Calculated properties

We ran HSE on rhombohedral AlSe (aluminum monoselenide) in R3m and found that its calculated electronic band gap is 1.86 eV.
Experimentally, HfO2 (P21/c) has a smallest direct gap of 5.61 eV (monoclinic, powder, 300 K, diffuse reflectance). When monoclinic hafnium dioxide is calculated with r²SCAN, the calculated smallest direct gap is 4.66 eV.
When Ta5Mo4Fe in R-3m is calculated with r²SCAN, the magnetization M is 0.00 Bohr magnetons per atom.
We ran r2SCAN+rVV10 on monoclinic CuCrP2S6 (CCPS) in C2 and found that its calculated electronic band gap is 0.97 eV.